Simulation summary

Within r2SCAN+D3(BJ), C6H3F3 [C2/c, No. 15] is found to have an energy of formation of -0.53 eV per atom. MgSnN2O8 [C2/m, No. 12] was studied in r²SCAN (remark: doubtful), where its hole mass (harmonic mean over directions) equals 1.851 m_e. Within HSE, La6PAs5 [C2/m] (+3% shear strain between [001] and [010]) is found to have a density of states within about 0.4 eV of the Fermi level of 0.058 states/eV per atom. the zirconium telluride ZrTe [P-6m2, No. 187] was studied in HSE (remark: doubtful: it includes the strain energy of another functional's geometry), where its energy of formation equals -1.09 eV per atom. Ta7Ni intermetallic [I4/mmm, No. 139] was studied in GGA-PBEsol, where its reflectance at 589 nm equals 65.88 %, its refractive index at 193 nm equals 1.434 and its extinction coefficient at 193 nm equals 3.037. Sc2MnCuPb4 [Amm2] was studied in GGA-PBEsol, where its net moment equals 0.37 μB per atom. Within HSE12, ScO2 [C2/m] (+1.2% biaxial strain in the (001) plane) (remark: doubtful: the k-points may have missed a band edge, or a crossing of bands) is found to have a mean electron mass of 1.36 electron masses. Within r²SCAN, HgScAlSe2Te2 [C2, No. 5] is found to have an energy of formation of -0.84 eV per atom. Within r²SCAN, ThCuPO [P4/nmm] (+2% biaxial strain in the (110) plane) is found to have a reflectance at 589 nm of 41.98 %, a refractive index at 589 nm of 4.212, an extinction coefficient at 589 nm of 1.369, a refractive index at 193 nm of 2.324 and an extinction coefficient at 193 nm of 1.870. Within r²SCAN, the cesium rubidium nickel fluoride CsRbNiF5 [Imm2, No. 44] is found to have a net moment of 0.12 μB per atom. Within r2SCAN+D3(BJ), AuH4WNTe4 [I-4, No. 82] is found to have a hole mass (harmonic mean over directions) of 0.885 m_e. Fe2Pt5Zn [I4/mmm] was studied in HSE, where its density of states within about 0.2 eV of the Fermi level equals 0.322 states/eV per atom, its spin polarisation near the Fermi level equals -30.51 % and its largest spin moment on one atom equals 3.587 μB. Experiment gives C7H16F3NO3S (P-1) a = 7.907, b = 8.817, c = 8.921 Å (single crystal, 173 K, single-crystal X-ray diffraction, on the paper's own axes). Within HSE06+D3, C7H16F3NO3S [P-1, No. 2] is found to have a lattice constant a of 7.682 Å, a lattice constant b of 8.615 Å, a lattice constant c of 8.814 Å, a density of 1.433 g/cm³, a mean distance to the nearest neighbour of 1.161 Å and a shortest distance from S to its first shell of neighbours of 1.429 Å. the lithium germanide Li3Ge [Fm-3m, No. 225] was studied in PBEsol+SOC, where its density of states within about 0.2 eV of the Fermi level equals 0.334 states/eV per atom. NbAlCo intermetallic [P6_3/mmc, No. 194] (in the NbRuCo lattice) was studied in HSE, where its spin polarisation near the Fermi level equals -42.19 % and its largest spin moment on one atom equals 1.647 μB. Within PBEsol+DMFT, CrRh2Pb intermetallic [I4/mmm, No. 139] is found to have a largest lasting moment of a d shell in the paramagnet of 3.730 μB and a largest instantaneous moment of a d shell of 3.925 μB.